In the lab, Pt3 Ti1 (P-3m1) shows a volume of 14.61 Å³/atom (diffraction).
Q: What does DFT-PBEsol give for Pt3 Ti1 (space group Pmmn)?
A: The mean atomic volume is 15 A^3/atom.